Simulation summary

HISS run on ScGa3 (space group Fm-3m, cubic) finished: mean atomic volume = 18.4 A^3/atom [experiment: ScGa3 (Pm-3m): volume 17.17 Å³/atom (diffraction)]